Within HSE06+D3(BJ), a Ga$_{\mathrm{Ge}}$ center in GeSi$_{2}$O$_{6}$ in C2 (1 of 4 replaced) is found to have a calculated max. energy gap near E$_{F}$ of 5.829 eV, a calculated ε(lowest unoccupied) − ε(highest occupied) of 0.421 eV, a total magnetic moment per cell of 1 Bohr magnetons and a largest local magnetic moment (spin contribution) of 0.206 Bohr magnetons.
The (10$\bar{1}$0) surface plane of TiMoN$_{2}$ in P$\bar{3}$m1 (4.9 Å thick film) was studied in DFT-LDA, where its WF equals 4.61 eV.
Within DFT (PBE), the (110) surface of HfTi2N3 in I4/mmm (6.5 Å film) is found to have a surface formation energy of 1.29 J/m2.
Within SevenNet-l3i5 (machine-learned potential), PbTiO3 in Amm2 is found to have a volume of 13.1 Å³ per atom. As measured, PbTiO3 (P4mm) has a volume of 12.63 Å³/atom (diffraction).
Within DFT (PBEsol), Ni substituting for Co (next to 12 Co) in Co3Cu in P-6m2 (16.7% Ni) is found to have a density of states within about 0.4 eV of the Fermi energy of 0.999 states/eV per atom, a spin polarization near the Fermi level of -59.66 %, a total magnetic moment per cell of 8.595 Bohr magnetons and a largest local magnetic moment (spin contribution) of 1.644 Bohr magnetons.
Within PBE0@PBE, the (110) surface of In2Si2O7 in C2/m (15.6 Å film) is found to have a calculated E$_{g}$ of 4.91 eV.
Within DFT (PBE), Mg$_{4}$SnSi$_{3}$N$_{8}$ in R3m (remark: doubtful) is found to have a total (electronic + ionic) dielectric constant of 10.8.
Within revPBE, a neutral Cs vacancy in Cs2HfF6 in P-3 (27-atom cell, from the pure elements) (remark: doubtful: it includes the strain energy of another functional's geometry) is found to have an E$_{form}$ of 6.51 eV.
Within PET-MAD-S 1.6 (machine-learned potential), YScInN$_{3}$ in Imm2 is found to have an enthalpy of formation of -1.36 eV per atom.
The (110) surface plane of TiCo in Pm$\bar{3}$m (12.5 Å thick film) was studied in DFT (PBEsol), where its WF equals 4.19 eV.
Within DFT (PBE), the (100) surface plane of CoNiSi$_{2}$ in Pmn2$_{1}$ (4.8 Å thick film) is found to have a density of states within about 0.2 eV of the Fermi energy of 0.598 states/eV per atom.
Within MACE-MPA-0+D3(BJ) (machine-learned potential), α-HgI2 in P42/nmc is found to have a volume of 40.5 Å³ per atom. In experiments on it, the volume is 39.46 Å³/atom (diffraction).
Within DFT (PBEsol), a vanadium dopant on a Pt site (site 1 of 3) in a sheet of Pt$_{4}$SSe$_{7}$ (1 of 8 replaced) (remark: doubtful) is found to have an ionization energy of 5.04 eV.
A Mg$_{\mathrm{Mn}}$ center in L21 Ni$_{2}$MnSn (25% Mg doping) was studied in DFT (PBEsol), where its density of states within about 0.4 eV of the Fermi energy equals 0.585 states/eV per atom, its spin polarization near the Fermi level equals -17.26 %, its total magnetic moment per cell equals 11.66 Bohr magnetons and its largest local magnetic moment (spin contribution) equals 3.386 Bohr magnetons.
A Ga$_{\mathrm{Zn}}$ center (site 5 of 6) in Zn$_{6}$S$_{5}$Te in Cm (1 of 12 replaced) was studied in DFT (PBE) (remark: doubtful: the moment doesn't fit the electron count, so bands are partly filled on this k-mesh), where its total magnetic moment per cell equals 0.552 Bohr magnetons and its largest local magnetic moment (spin contribution) equals 0.129 Bohr magnetons.
Within DFT (PBEsol), hafnium nitride in P6$_{3}$/mmc is found to have a volume of 11.4 Å³ per atom. Experimentally, HfN (Fm-3m) has a volume of 11.53 Å³/atom (diffraction).
Within SevenNet-l3i5 (machine-learned potential), cobalt(II) selenide in P6$_{3}$/mmc is found to have an enthalpy of formation of -0.16 eV per atom. When it is measured, the formation enthalpy is -14.6 kcal/mol (298 K).
Within r2SCAN+D4, In$_{4}$TeSe$_{2}$S in Pm is found to have an enthalpy of formation of -0.62 eV per atom.
Within r2SCAN+D3(BJ), HfTiSSe$_{3}$ in C2/m is found to have a crystal density of 5.997 g cm⁻³, a mean nearest-neighbor separation of 2.563 Å, an a-axis length of 25.01 Å, a cell length b of 3.618 Å, a lattice constant c of 6.258 Å and a lattice parameter β (conventional cell) of 104.4 degrees.
The (010) surface plane of monoclinic strontium zinc tungstate (8.4 Å thick film) was studied in PBE0@PBE, where its ionization energy equals 7.53 eV.
Within DFT (PBE), a film with its surfaces parallel to the (0001) planes of copper (about 13 Å thick, with iridium in place of the outermost copper) is found to have a WF of 5.71 eV.
A film with its surfaces parallel to the (111) planes of chromium (about 11 Å thick, with cobalt in place of the outermost chromium) was studied in r2SCAN meta-GGA (remark: doubtful), where its density of states within about 0.2 eV of the Fermi energy equals 0.608 states/eV per atom, its spin polarization near the Fermi level equals -4.80 % and its largest local magnetic moment (spin contribution) equals 2.309 Bohr magnetons.
An isolated sheet of InGaS$_{2}$ in P$\bar{3}$m1 (3L) was studied in HSE06@PBE (remark: doubtful), where its ionization energy equals 6.23 eV.
Within DFT (PBE), a Pt$_{\mathrm{Co}}$ center in ScCo$_{2}$Si$_{2}$ in I4/mmm (1 of 10 replaced) (remark: doubtful: it includes the strain energy of another functional's geometry) is found to have a substitution energy of -0.43 eV.